Formula & Space group & Theory & Result & experiment \\
\hline
CsPu3F10 & Cm & r2SCAN & ΔE_hull 34 meV atom⁻¹; cohesive energy 5.35 eV per atom; ρ_calc 7.71 g/cm3; formation enthalpy with spin-orbit coupling -3.953 eV per atom & - \\
In₂SnTe & I4̄2d, no. 122 & r2SCAN+rVV10 & volume 35.9 Å³ per atom & - \\
Tl₃Al₂(PO₄)₃ & Pnma, no. 62 & r2SCAN & electron effective mass mn* (density of states) 1.6 m_e; electron effective density of states (Nc) at 300 K 5.1e+19 cm^-3; energy separation to the next conduction band 0.00 eV; effective mass of holes 4.8 m_e; valence-band density-of-states effective mass 9.0 m_e; valence band effective density of states Nv at 300 K 6.8e+20 cm^-3 & - \\
Ba2PdSe & Cmcm & HSE06 & calculated VBM–CBM gap 0.00 eV & - \\
RbTlCuCl₅ & C2/c, no. 15 & r2SCAN+rVV10 & me* 0.49 m_e & - \\
Sr₂CaGa₄ & Immm, no. 71 & r2SCAN & real relative permittivity (n² − k²) at 633 nm -2.2; imaginary permittivity ε″ at 633 nm 17 & - \\
SrAgIn₁₁ & C2/m, no. 12 & r2SCAN & average Bader volume per Sr atom 23.4 Å³; average Bader volume per Ag atom 21.9 Å³; average Bader volume per In atom 27.6 Å³ & - \\
LiFeInF₆ & P4₂nm, no. 102 & HSE06 & calculated VBM–CBM gap 2.81 eV & - \\
ordered ScSb₀.₂As₀.₈ & I4/m, no. 87 & r2SCAN & density of states at the Fermi level with spin-orbit coupling 0.12 per eV per atom & - \\
Hf₂Fe₂Ir₂ZnAl & P4̄m2, no. 115 & r2SCAN & ⟨q_Bader⟩(Hf) 1.61 e; ⟨q_Bader⟩(Fe) -0.24 e; ⟨q_Bader⟩(Ir) -2.34 e; ⟨q_Bader⟩(Zn) 0.16 e; ⟨q_Bader⟩(Al) 1.77 e & - \\
LaAgZn₂ & Pnma, no. 62 & r2SCAN & ε2^inter(0.5 eV) 96; ε2^inter(0.75 eV) 69; ε2^inter(1 eV) 38; ε2^inter(1.25 eV) 23; ε2^inter(1.5 eV) 20; ε2^inter(2 eV) 20 & - \\
TmNi4Au & F-43m & r2SCAN & TMF (4f moments excluded) 203 K; paramagnetic Curie temperature θp with 4f moments omitted 203 K; bandwidth of spin-wave excitations 507 meV & - \\
Fe₂Pt₈Zn & C2/m, no. 12 & r2SCAN + SOC & magnetocrystalline anisotropy constant 2.26 MJ/m³; MAE 1.1 meV per magnetic atom; μ₀H_a 9.0 T; magnetic hardness parameter κ 2.66; theoretical (BH)_max 80 kJ/m³; spin part of the magnetisation 0.63 T & - \\
Ag₂InS₃ & Fdd2, no. 43 & r2SCAN & S 3p-band center vs. EF (occupied states) -2.84 eV & - \\
ZrTi₂NiPd₃As₄ & Pm, no. 6 & r2SCAN & intraband plasma frequency 0.86 eV; r.m.s. Fermi speed 1.72 ×10⁵ m/s; product of electrical resistivity ρ and carrier mean free path λ 124 ×10⁻¹⁶ Ω m²; smallest principal plasma frequency 0.67 eV; ωp,max 0.95 eV; ρλ along the most favorable axis 91.4 ×10⁻¹⁶ Ω m² & - \\
Ba₃Sr₂Mg₂Au₄ & P3̄m1, no. 164 & r2SCAN+rVV10 & intraband plasma frequency 2.61 eV; r.m.s. Fermi speed 4.02 ×10⁵ m/s; product of electrical resistivity ρ and carrier mean free path λ 33.0 ×10⁻¹⁶ Ω m²; smallest principal plasma frequency 1.98 eV; ωp,max 2.87 eV; ρλ along the most favorable axis 28.8 ×10⁻¹⁶ Ω m² & - \\
Cs4ZnBi2 & C2221 & r2SCAN+rVV10 & electron effective mass mn* (density of states) 0.21 m_e; electron effective density of states (Nc) at 300 K 2.4e+18 cm^-3; energy separation to the next conduction band 0.65 eV; effective mass of holes 0.69 m_e; valence-band density-of-states effective mass 1.1 m_e; valence band effective density of states Nv at 300 K 2.7e+19 cm^-3 & - \\
Y3Fe4GaO12 & I-42d & r2SCAN+U & magnetic moment per atom 0.00 μ_B/atom & - \\
D019 trinickel aluminide & - & r2SCAN & maximum sphere-projected spin moment 0.38 μB & Ni3Al (cubic Cu3Au type (L1_2), Pm-3m): ordered moment 0.075 μB (for Ni, magnetisation) \\
NiPtF₆ & R3̄, no. 148 & r2SCAN+U & electron effective mass in the ab plane 5.6 m_e; me* along c 3.4 m_e & - \\
Tl₄GeS₄ & Cc, no. 9 & r2SCAN + SOC & magnitude of the valence-band spin splitting 26 meV; valence-band linear Rashba/Dresselhaus spin-splitting coefficient 0.11 eV Å; spin splitting of the conduction band 67 meV & - \\
Pd5CdAl4 & P4/mmm & r2SCAN & unscreened free-carrier plasma energy ħω_p 7.36 eV; smallest eigenvalue of the unscreened plasma frequency tensor 6.87 eV; position of the lowest plasmon resonance 16.53 eV; Q_LSP (−ε′/ε″) at 633 nm 2.5; αs (opaque sample) 26 %; luminous transmittance of a 10 nm thick film 63 % & - \\
MgTiB4 & P6/mmm & r2SCAN & R(450 nm) 38 %; R(550 nm) 42 %; R(633 nm) 41 %; R(650 nm) 41 % & - \\
LaNi₂ZnAl₄ & Immm, no. 71 & r2SCAN & average Bader volume per La atom 22.2 Å³; average Bader volume per Ni atom 24.7 Å³; average Bader volume per Zn atom 16.7 Å³; average Bader volume per Al atom 11.7 Å³ & - \\